Hg2AsCl2 (C2/m) by r2SCAN+rVV10 => volume 25.4 Å³/atom [expt.: volume = 25.18 Å³/atom (diffraction)]